DFT results

## orthorhombic Sc4As3S (Cmmm, no. 65), biaxially strained by -1% in the (001) plane
PET-MAD-S 1.6 (machine-learned potential) results
volume: 20 Å³ per atom

## Ir2Al3 (I4/mmm)
PET-MAD-S 1.6 (machine-learned potential) results
volume: 14 Å³ per atom

## orthorhombic CsNa2P (Pmmn, no. 59)
DFT-PBEsol results
hole mass (harmonic mean over directions): 1.175 m_e
shear modulus (Hill average): 8.34 GPa
Young's modulus (Hill average): 21.33 GPa
Poisson's ratio (Hill average): 0.279
longitudinal speed of sound in a polycrystal: 3.111 km/s

## BaSrCa2Ni4Si4 (I4mm)
DFT-PBEsol results
energy of formation: -0.6 eV per atom

## orthorhombic Cd2MgSeTe2 (Imm2, no. 44)
r2SCAN-L results
mean electron mass: 0.13 electron masses

## NbIr (P4/mmm), +1.6% biaxial strain in the (110) plane
PET-OMAD-S (machine-learned potential) results
energy relative to the unstrained cell: 6.602 meV/atom
mean in-plane stress, positive in tension: 4.162 GPa

## hexagonal Ti2Sn (P63/mmc, no. 194), biaxially strained by +3% in the (0001) plane
DFT (r2SCAN) results
remark: without LO-TO splitting
top optical phonon: 293 cm⁻¹

## tetragonal BaPtSn2Si (I4mm, no. 107)
SevenNet-0 (machine-learned potential) results
elastic constant C44: 19.78 GPa
highest zone-centre vibration of the computed cell: 322.3 cm⁻¹
energy of mixing from BaPtSn3 and BaPtSi3 in the I4mm structure: 5.455 meV/atom
Poisson's ratio (Hill average): 0.395
longitudinal speed of sound in a polycrystal: 3.501 km/s
transverse speed of sound in a polycrystal: 1.456 km/s

## Rb2AuAgS2 (C2/m)
DFT (r2SCAN) results
density: 4.435 g/cm³
mean distance to the nearest neighbour: 2.664 Å
lattice constant a: 14.98 Å
lattice constant b: 4.896 Å
lattice constant c: 5.511 Å
β of the conventional cell: 90.01 °

## Ca3GaO (Pm-3m)
hybrid DFT (HSE06) results
density of states within about 0.2 eV of the Fermi level: 0.375 states/eV per atom

## tetragonal CuAlSiSe4 (I-4, no. 82)
DFT (r2SCAN) results
lowest optical phonon at the zone centre (negative if imaginary): 77.36 cm⁻¹

## tetragonal LaNbO4 (lanthanum niobate) (P4/nbm, no. 125)
Hartree-Fock results
computed band gap: 13.9 eV
lab value: LaNbO4 (monoclinic fergusonite, C2/c): band gap 4.35 eV (powder, UV-vis diffuse reflectance)

## cubic Ca3AlO (Pm-3m, no. 221)
SevenNet-0 (machine-learned potential) results
volume: 23 Å³ per atom

## tetragonal RuRhAl2 (P4/mmm, no. 123)
BEEF-vdW results
lowest optical phonon at the zone centre (negative if imaginary): 148.2 cm⁻¹

## rhombohedral In2ScAlAs4 (R3m, no. 160), lattice fixed to that of In2GaAlAs4
DFT (r2SCAN) results
lowest optical phonon at the zone centre (negative if imaginary): 23.50 cm⁻¹

## tetragonal Sc2FeCuCo4C2 (I4/mmm, no. 139), 2 GPa
SevenNet-l3i5 (machine-learned potential) results
volume: 11 Å³ per atom